Calculated properties

Calculations on VInO4-V (biaxially strained by +0.75% in the (100) plane) with HSE12s yield a calculated band gap E_g of 3.27 eV.
With LDA+U, we obtain for BiNaS2 [R-3m] a calculated band gap E_g of 1.35 eV. Measurements on BiNaS2 (alloy, Fm-3m) find a band gap of 1.4 eV (nanostructure, optical absorption).
With HSE06 hybrid DFT, we obtain for Pb7S5Se2 [R-3m] a calculated band gap E_g of 0.81 eV.
Calculations on Al6Cd2ZnW3 [Fmmm] with DFT (PBEsol) (remark: doubtful: it relaxed to a cell whose proportions differ from the given one's by over 8%) yield a calculated band gap E_g of 0.00 eV.